VMo2WS6O2 (Cm)
functional: r2SCAN meta-GGA
remark: doubtful: it includes the strain energy of another functional's geometry
formation energy referenced to the Cm phases of WMo2VS8 and WMo2VO8: 33.12 meV/atom

TaYO4 (P21)
functional: DFT (PBEsol)
minimum interatomic distance: 1.963 Å

Ge, (110) surface plane, film thickness: 18.3 Å, termination: H
functional: SCAN
ionization potential (IP): 4.45 eV

TiMoC2 (R-3m), (11-20) surface, 6.1 Å film
functional: r2SCAN meta-GGA
average nearest-neighbor distance: 2.050 Å
geometric slab thickness excluding atomic radii: 4.601 Å
minimum interatomic distance: 1.992 Å

HfZrO4 (Cmmm), (010) surface, 10.4 Å film
functional: DFT-LDA
EA: 4.67 eV

NbAlO4 (Cmmm)
functional: DFT-LDA
cell volume per atom: 10.1 Å³/atom

SnSi11 (P3m1), silicon-site antimony (site 7 of 11), 1 out of 44
functional: r2SCAN meta-GGA
calculated ε(lowest unoccupied) − ε(highest occupied): 0.000 eV

Al2TaVO8 (I-4)
functional: LDA+U
cell volume per atom: 9.2 Å³/atom

Ge3Si3N8 (Pm), nitrogen-site selenium (site 6 of 8), 1 out of 16
functional: RPBE+D3
net spin magnetic moment per cell: 0.981 μ_B
maximum site-projected spin moment: 0.259 μ_B

BN, nitrogen-site selenium in a sheet, 1 out of 16
functional: DFT-LDA
remark: doubtful
ionization potential (IP): 3.07 eV

rutile NiF2 (P42/mnm), (001) surface, 6.1 Å film
functional: WC
remark: doubtful
WF: 4.92 eV

Pb2W (P6222), (0001) surface plane, 5.1 Å thick layer
functional: PET-MAD-S 1.6 (machine-learned potential)
specific surface energy: 0.44 J/m²

Hf2CH (R-3m), carbon-site oxygen, 1 out of 7
functional: DFT (PBEsol)
density of states within about 0.4 eV of the Fermi energy: 0.431 states/eV per atom

In2SeS (P63mc), 2D sheet, 3L
functional: MS2
remark: doubtful
ionization potential (IP): 5.71 eV

GeSi2N4 (P21/m), nitrogen-site sulfur (site 2 of 4), 1 out of 16
functional: mBJ
calculated widest band gap in the vicinity of the Fermi level: 4.024 eV
calculated ε(lowest unoccupied) − ε(highest occupied): 0.000 eV

ZrTi3O8 (Pm), neutral O vacancy (site 6 of 8), 24-atom cell
functional: DFT (PBEsol)
mean radial shift ⟨Δr⟩ of the defect's first neighbours (negative if inward): -0.117 Å
largest displacement of a host atom: 0.403 Å

geikielite (TiMgO3)
functional: DFT (PBE)
cell volume per atom: 10.5 Å³/atom
experiment: volume = 10.25 Å³/atom (diffraction)

β-Ge3N4 (P63/m), (0001) surface, 7.7 Å film
functional: DFT (PBEsol)
ionization potential (IP): 5.99 eV

SnSiGe2 (R3m), neutral tin vacancy (site 1 of 2), supercell of 32 atoms
functional: DFT-LDA
density of states within about 0.4 eV of the Fermi energy: 0.238 states/eV per atom

Hf3TaC4 (R-3m), B substituting for C (next to 6 Hf), 1 in 16
functional: DFT (PBE)
substitution energy: 1.17 eV

B2 NiAl (Pm-3m), (110) surface, 12.1 Å film
functional: optB86b-vdW
density of states within about 0.2 eV of the Fermi energy: 0.470 states/eV per atom

La2Li2Si2Ge (Cmc21)
functional: LAK
cell volume per atom: 21.8 Å³/atom

InAl3GaSb5 (Pm)
functional: PET-OMat-S (machine-learned potential)
longitudinal acoustic velocity (polycrystalline average): 4.078 km s⁻¹
polycrystalline shear wave velocity: 2.319 km s⁻¹
θD from the mean sound velocity: 243.3 K

cementite-type Pd3P
functional: DFT (PBEsol)
density of states within about 0.4 eV of the Fermi energy: 0.376 states/eV per atom

AsSbS3 (C2/m)
functional: r2SCAN+D3(BJ)
electron effective mass: 0.31 mₑ

δ-MoN (P63mc), neutral molybdenum vacancy (site 2 of 2), supercell of 32 atoms, under molybdenum-rich conditions
functional: DFT-LDA
remark: doubtful: it includes the strain energy of another functional's geometry
formation energy E_f: 2.00 eV

Pb7Na2 (P-3m1)
functional: DFT (PBE)
cell volume per atom: 34.8 Å³/atom

fluorite-type PtGa2 (Fm-3m), Si substituting for Ga, 1 in 16
functional: DFT (PBEsol)
substitution energy: 0.05 eV

SnZnCu2Se2S2 (P1)
functional: DFT (PBEsol)
formation energy referenced to the I-4 phases of Cu2ZnSnS4 and Cu2ZnSnSe4: 2.422 meV/atom

ReW4 (R-3m), (0001) surface plane, 13.6 Å thick layer
functional: DFT (PBEsol)
specific surface energy: 3.85 J/m²

rock-salt RbF (Fm-3m)
functional: DFT (PBEsol)
unit-cell parameter a: 5.610 Å
experiment: a = 5.63 Å (NaCl structure, x-ray diffraction)

GaSc5N6 (P-3m1), neutral nitrogen vacancy (site 3 of 3), 48-atom supercell, elemental reference states
functional: DFT (PBEsol)
remark: doubtful
formation energy E_f: 2.09 eV